Calculated properties

[r2SCAN meta-GGA] tin monocarbide (SnC) in P6_3mc, no. 186: hole mass (harmonic mean over directions) = 0.237 m_e
[DFT (PBE)] BaClCsI2 in P4/mmm, no. 123: mean electron mass = 0.39 m_e
[PBE+D3(BJ)] Bi2Cd3Cl8S2 in C2/m, no. 12: density = 4.694 g/cm³, mean distance to the nearest neighbour = 2.612 Å, lattice constant a = 12.97 Å, lattice constant b = 7.548 Å, lattice constant c = 9.110 Å, β of the conventional cell = 119.0 °
[PET-OMat-S (machine-learned potential)] MgNiZn2 in P4/mmm, no. 123, with the lattice vectors of NiHgZn2 (remark: without LO-TO splitting): top optical phonon = 187 cm-1
[rev-vdW-DF2] GeSe in P63mc: density = 4.426 g/cm³, mean distance to the nearest neighbour = 2.610 Å, lattice constant a = 4.747 Å, lattice constant c = 5.830 Å, shortest distance from Ge to another atom = 2.610 Å; vs lab value: GeSe (orthorhombic, Pnma): density 5.52 g/cm³
[PBE+D3(BJ)] MoSSeTe2V in P3m1, no. 156: net moment = 0.13 μB/atom
[MACE-MPA-0 (machine-learned potential)] Fe3Li2O8Te in P6_3mc, no. 186, +4.5% equibiaxial strain in (0001): energy relative to the unstrained cell = 28.04 meV/atom, mean in-plane stress, positive in tension = 8.564 GPa
[DFT (PBE)] GeSi7 in Cmm2, no. 35, 3 GPa: lattice constant a = 3.851 Å, lattice constant b = 9.376 Å, lattice constant c = 9.439 Å, density = 2.623 g/cm³, mean distance to the nearest neighbour = 2.343 Å, shortest distance from Si to its first shell of neighbours = 2.331 Å
[DFT (PBEsol)] SiTiV in F-43m, no. 216 (remark: without LO-TO splitting): top optical phonon = 322 cm-1
[DFT (PBE)] lanthanum(II) bromide (LaBr2), 2D form: density of states within about 0.2 eV of the Fermi level = 1.522 states/eV per atom
[DFT (PBE)] manganous sulfide (MnS) in I-4m2, no. 119, -2.25% biaxial (001) strain at constant perpendicular cell length: mean distance to the nearest neighbour = 2.338 Å, shortest distance from Mn to its first shell of neighbours = 2.338 Å, longest distance from Mn to its first shell of neighbours = 2.338 Å
[DFT (PBE)] CrNbF6 in I4/mmm, +4.5% biaxial strain in the (001) plane: volume = 18.8 Å³/atom; vs lab value: unstrained CrNbF6 (I4/mmm): volume 16.22 Å³/atom (293 K, diffraction)
[DFT-LDA] GaSc2N3 in P3m1: calculated band gap = 2.27 eV
[GFN1-xTB (tight binding)] As2Ga3P in Cc, no. 9: energy relative to the Imm2 order = -0.202 meV/atom
[PBE+D3(BJ)] I2LuNbP2 in Pm, no. 6, +3% equibiaxial strain in (100): lattice constant a = 6.113 Å, lattice constant b = 3.924 Å, lattice constant c = 6.900 Å, density = 5.856 g/cm³, mean distance to the nearest neighbour = 2.636 Å, shortest distance from I to its first shell of neighbours = 3.003 Å
[DFT (PBEsol)] dhcp Al in P63/mmc: elastic constant C13 = 56.74 GPa, elastic constant C33 = 113.7 GPa, elastic constant C44 = 23.83 GPa, Poisson's ratio (Hill average) = 0.339, longitudinal speed of sound in a polycrystal = 6.590 km/s, transverse speed of sound in a polycrystal = 3.249 km/s; vs lab value: Al (Fm-3m): longitudinal speed of sound 6350 m/s, or 6.35 km/s (ultrasonic), transverse speed of sound 3.1 km/s (273 K); Al (fcc, Fm-3m): Poisson's ratio 0.35